Within r²SCAN+rVV10, Sb2Se2Te [R3m] (under uniaxial strain of +1.2% in the [1-100] direction) is found to have a calculated bandgap energy of 0.47 eV.
the zirconium titanium palladium silicide ZrTiPd2Si4 [P4mm] was studied in PBEsol, where its electronic DOS in a window of about ±0.2 eV centered on the Fermi energy equals 0.525 states/eV per atom, its shear modulus (VRH average) equals 85.13 GPa, its VRH-averaged elastic modulus E equals 213.0 GPa, its C11 equals 239.5 GPa, its C12 equals 134.9 GPa and its C13 equals 86.54 GPa.
intermetallic CaLaAgCu [F-43m] was studied in r2SCAN, where its calculated bandgap energy equals 0.00 eV.
the calcium scandium selenide CaScSe2 [R-3m] was studied in PBEsol, where its lowest q = 0 optical phonon frequency ν_opt (minus sign if imaginary) equals 149.5 cm^-1, its ρab (phonon-limited, 300 K) equals 25.71 μΩ cm, its phonon-limited resistivity along the c axis at 300 K equals 35.02 μΩ cm, its electron-phonon coupling constant λ equals 0.321 and its mean free path le of conduction electrons at 300 K equals 6.137 nm.
Within HSE06, InAlPAs [R3m] (3 GPa) is found to have a calculated Eg^dir of 2.312 eV.
δ′-NbN [P63/mmc] (at 10 GPa) was studied in revTPSS, where its atomic volume equals 10.6 A^3/atom. Experiment gives NbN (P63/mmc) at ambient pressure a volume of 10.55 Å³/atom (diffraction).
Within HSE06, SbTaO4 [I41/a] is found to have a lowest q = 0 optical phonon frequency ν_opt (minus sign if imaginary) of -118.2 cm^-1.
A15 Mo3Ge [Pm-3n] was studied in r2SCAN, where its incompressibility equals 253 GPa.